| Formula | Symmetry | Case | Method | Remark | Result | measured |
|---|---|---|---|---|---|---|
| monoclinic InSe | C2/m, No. 12 | - | HSE06@PBE | - | theoretical bandgap 1.55 eV | InSe (phase not stated): band gap = 1.2 eV (direct, bulk) |
| Mo₂SiGe₃ | Pm, No. 6 | P = 15 GPa | r2SCAN | - | electronic density of states near the Fermi level (within about 0.4 eV) 0.102 states/eV per atom | - |
| AgInO₃ | R3m, No. 160 | - | PBEsol | - | mass per unit volume 7.002 g/cm^3; nearest-neighbor distance averaged over all atoms 2.052 angstrom; cell length a 3.595 angstrom; mean bond length between the Ag site and its 5 nearest neighbours 2.052 angstrom | - |
| PbSiGe₂ | P4̄m2, No. 115 | -1.2% uniaxial deformation along [100] | PBEsol | doubtful | electronic density of states near the Fermi level (within about 0.2 eV) 0.106 states/eV per atom | - |
| Ru₄GeSi₃ | R3, No. 146 | - | PET-MAD-S 1.6 (machine-learned potential) | - | softest optical mode frequency at q = 0 (negative if unstable) 125.2 cm⁻¹ | - |
| Li4H3O3I | P21/m | - | MACE-MPA-0 (machine-learned potential) | - | mean atomic volume 14.4 Å³ per atom | - |
| Ge₈S₂Se₅Te | Pm, No. 6 | +1% uniaxial deformation along [100] | r2SCAN | - | hole effective mass mh* harmonically averaged over directions 0.426 m_0 | - |
| CaFeO₂ | Cmmm, No. 65 | - | PBE | not the ground state | largest local magnetic moment (spin contribution) 3.467 Bohr magnetons | - |
| Zn₂SSe | P3m1, No. 156 | - | PBEsol | - | hole effective mass mh* harmonically averaged over directions 0.318 m_0 | - |
| 1T-TaSe₂ | P3̄m1, No. 164 | P = 2 GPa | PBE+D3(BJ) | - | mean atomic volume 20.2 Å³ per atom | TaSe2 (P63/mmc) at ambient pressure: volume = 21.58 Å³/atom (diffraction) |
| Ga5AlN6 | P3m1 | -3.6% biaxial strain in the (10-10) plane | PBE | - | softest optical mode frequency at q = 0 (negative if unstable) 75.26 cm⁻¹; orientationally averaged electronic relative permittivity εr,∞ 5.526; orientationally averaged refractive index in the long-wavelength limit 2.351 | - |
| SnGe | Pmma, No. 51 | -0.8% uniaxial deformation along [100] | GFN1-xTB (tight binding) | - | mean atomic volume 28.2 Å³ per atom | - |
| IrCoSi₂ | P2₁, No. 4 | - | PBEsol | - | shortest center-to-vertex distance in the Co coordination polyhedron 2.327 angstrom; largest Co–ligand distance in the first coordination shell 2.866 angstrom | - |
| NaGdO2 | I41/amd | +3% biaxial strain in the (001) plane, other dimensions held | PET-OMat-S (machine-learned potential) | - | strain energy 20.08 meV/atom; ⟨σ∥⟩ (tension positive) 6.789 GPa | - |
| β-BiPd | - | (001) biaxial strain, ε = -0.5% | PBE | doubtful | strain energy 0.359 meV/atom | - |
| CdI2-type VTe₂ | - | +1% uniaxial deformation along [0001] | PBE+rVV10L | - | electronic density of states near the Fermi level (within about 0.2 eV) 0.673 states/eV per atom; Fermi velocity averaged over the Fermi surface 3.288 10⁵ m/s; spin polarization P close to the Fermi level 1.09 %; largest local magnetic moment (spin contribution) 0.716 Bohr magnetons | - |